[HSE06] Cd2ZnS3 (space group I4/mmm): calculated smallest direct gap = 1.969 eV
[HSE06+D3] Hf3PtS8 (space group P-3m1, No. 164): calculated smallest direct gap = 2.266 eV
[HSE06] AgCdGaTe2Se (space group Cc, No. 9), +1.5% (100) biaxial strain: calculated smallest direct gap = 0.948 eV, energy relative to the unstrained cell = 3.824 meV/atom, mean in-plane stress, positive in tension = 1.243 GPa
[DD-RSH-CAM] Li3VO4 (space group C2/m, No. 12): calculated smallest direct gap = 3.033 eV [lab value: Li3VO4 (Pmn21): optical gap 3.87 eV (single crystal, UV-visible transmission edge)]
[HSE06] Ca3HfMn2O9 (space group P-3m1, No. 164), with the lattice vectors of Sr3HfMn2O9: calculated smallest direct gap = 3.340 eV, largest spin moment on one atom = 2.887 μB
[DD-RSH-CAM] Be2F3I (space group Cm, No. 8), uniaxially strained by +0.5% along [010]: calculated smallest direct gap = 8.521 eV
[DD-r2SCANH] tetragonal BaMoO4: calculated smallest direct gap = 7.042 eV [lab value: optical gap 4.5 eV (scheelite, powder, ball-milled 5 h at 500 rpm, crystallite size 24 nm, UV-Vis absorption)]
[M05-2X] InSbSSe2 (space group P3m1, No. 156), uniaxially strained by +0.5% along [11-20]: calculated smallest direct gap = 2.864 eV, median energy of the optical transitions = 5.880 eV
[HSE06+D3(BJ)] C8H7SbTe2 (space group P21, No. 4), -1.5% biaxial strain in (001), no Poisson relaxation: calculated smallest direct gap = 1.103 eV
[WC] Sc2InSbO6 (space group R3, No. 146), with the lattice vectors of Sc2BiSbO6: calculated smallest direct gap = 1.947 eV
[mBEEF] BaB2HfO6 (space group R-3, No. 148): calculated smallest direct gap = 5.447 eV
[BEEF-vdW] CaLuCuS3 (space group Cmcm, No. 63): calculated smallest direct gap = 1.719 eV